hexagonal AlSe [No. 186], at the lattice parameters of GaSe | HSE06+D3(BJ) | calculated smallest direct gap 2.777 eV
tetragonal ScCu2Co [No. 123], at the lattice parameters of ScIr2Co | GGA-PBEsol | mean distance to the nearest neighbour 2.692 Å | mean distance from the Cu site to its 12 nearest neighbours 2.702 Å
Ni3Ag6InSb [Cm], -0.5% uniaxial strain along [010] | GGA-PBEsol | volume 15.7 Å³ per atom
HfSi3C4 [Amm2], Pm order | GGA-PBEsol | median energy of the optical transitions 5.207 eV | energy relative to the Amm2 order 0.002 meV/atom
orthorhombic Sc3Pt2Ga [No. 71] | SevenNet-0 (machine-learned potential) | shear modulus (Hill average) 19.50 GPa | Young's modulus (Hill average) 55.31 GPa | Poisson's ratio (Hill average) 0.418 | longitudinal speed of sound in a polycrystal 4.010 km/s | transverse speed of sound in a polycrystal 1.505 km/s | elastic Debye temperature 190.2 K
hexagonal Au5Zn [No. 189] | PET-OMat-S (machine-learned potential) | elastic constant C44 20.55 GPa | Poisson's ratio (Hill average) 0.434 | longitudinal speed of sound in a polycrystal 2.993 km/s | transverse speed of sound in a polycrystal 1.018 km/s | elastic Debye temperature 132.8 K
MoMnCu6 [P-6m2] | r2SCAN meta-GGA (remark: not the ground state) | density of states within about 0.2 eV of the Fermi level 0.552 states/eV per atom | spin polarisation near the Fermi level -18.65 % | largest spin moment on one atom 4.120 μB
triclinic C3H3N3S3 [No. 2] | r2SCAN+D3(BJ) | volume 13.4 Å³ per atom [experiment: volume = 13.54 Å³/atom (173 K, diffraction)]
triclinic Cu3Te6BrCl2 [No. 1] | PET-OMat-S (machine-learned potential) (remark: without LO-TO splitting) | highest zone-center phonon frequency 212 cm⁻¹
MgIrRuMnC [Pmmm] | MACE-MPA-0 (machine-learned potential) (remark: not the ground state) | formation energy -0.11 eV per atom
tetragonal Pt5Pd2Zn [No. 139], biaxial ε∥ = -1.2%, (100) plane | PET-OMAD-S (machine-learned potential) | volume 14.5 Å³ per atom
2H-NbS2, [1-100] axis strained uniaxially by +1.5% | MS1 | density of states within about 0.2 eV of the Fermi level 0.898 states/eV per atom
tetragonal La3SnN2 [No. 139], under 1 GPa pressure | r2SCAN meta-GGA | lattice constant a 4.875 Å | lattice constant c 12.29 Å | density 6.409 g/cm³ | mean distance to the nearest neighbour 2.617 Å | shortest distance from Sn to its first shell of neighbours 3.447 Å | longest distance from Sn to its first shell of neighbours 4.200 Å
tetragonal WMo4Al3 [No. 140] | r2SCAN meta-GGA | density of states within about 0.4 eV of the Fermi level 0.536 states/eV per atom
tetragonal AgScSe2 [No. 84] | SevenNet-0 (machine-learned potential) | formation energy -0.97 eV per atom
triclinic Cu2ZnSnSe2Te2 [No. 1], ordered P1 structure with 50% unlike-atom pairs | GGA-PBEsol | density 5.934 g/cm³ | mean distance to the nearest neighbour 2.459 Å | lattice constant a 7.179 Å | lattice constant b 7.184 Å | lattice constant c 8.333 Å